Calculated properties

We ran HSE06@PBE on the (100) orthorhombic Ag1 Li2 Sb1 surface (Cmcm) (film thickness 12.1 Å) and found that its calculated band gap is 0.73 eV.
When the (100) tetragonal C1 Ge2 Pb2 Sn1 surface (I$\bar{4}$m2) (film thickness 6.2 Å) is calculated with r2SCAN+SOC, the calculated band gap is 0.00 eV.
When the (010) surface of ScAlN2 (C2/m) (4.5 Å film) is calculated with HSE06, the calculated band gap is 1.26 eV.
When monoclinic As1 La1 O3 (P2$_1$/m) is calculated with BLYP, the calculated band gap is 2.79 eV.
We ran PBEsol+D3 on a (11$\bar{2}$0) thin film of ordered Ga$_{0.5}$Al$_{0.5}$As (film thickness ~10 Å, {110}-oriented with respect to the parent cubic axes, Sb in place of the outermost As) and found that its calculated band gap is 0.34 eV.
When monoclinic ordered NaAl$_{0.5}$Ga$_{0.5}$Si$_2$O$_6$ (C2) is calculated with r2SCAN+rVV10, the calculated band gap is 5.32 eV.
When the (11$\bar{2}$0) rhombohedral As1 Bi1 Si1 Zn1 surface (R3m) (film thickness 8.3 Å) is calculated with vdW-DF-C09, the calculated band gap is 0.27 eV.
When the (11$\bar{2}$0) rhombohedral Cl1 Li4 P1 surface (R$\bar{3}$m) (film thickness 6.3 Å) is calculated with PBE, the calculated band gap is 1.24 eV.
When a sheet of BiSbSe2Te (R-3m) (2 layers) is calculated with HSE06@PBE, the calculated band gap is 0.82 eV. Experiment gives bulk BiSbSe2Te (alloy, R-3m) a band gap of 0.16 eV (300 K, onset of infrared transmittance).
When a 2D sheet of orthorhombic ordered W$_{0.5}$Mo$_{0.5}$O$_3$ (Pmc2$_1$) (1 monolayer) is calculated with r2SCAN+rVV10, the calculated band gap is 1.62 eV.
When a 2D sheet of 2H beta-GaSe (2-layer) is calculated with HSE06@PBE, the calculated band gap is 2.26 eV. Experimentally, GaSe (P63/mmc) has a band gap of 2.3 eV (film, 3 layers, 77 K, scanning tunnelling spectroscopy).
We ran RPBE on a (001) slab of karrooite (MgTi$_2$O$_5$) (Cmcm) (film thickness 15.2 Å) and found that its calculated band gap is 2.14 eV. As measured, bulk MgTi2O5 (pseudobrookite, Cmcm) has a band gap of 3.4 eV.
When the (110) tetragonal ordered Mg$_{0.6}$Zn$_{0.4}$O surface (I4/mmm) (film thickness 4.2 Å) is calculated with PBE, the calculated band gap is 2.15 eV.
We ran HSE06 on monoclinic C1 O6 Si1 Ti1 (P2) and found that its calculated band gap is 5.30 eV.
We ran HSE06 on a 2D sheet of rhombohedral S1 Sb2 Te2 (R3m) (2-layer) and found that its calculated band gap is 0.55 eV.
When LiCu2F5 (Cmcm) is calculated with r2SCAN, the calculated band gap is 0.76 eV.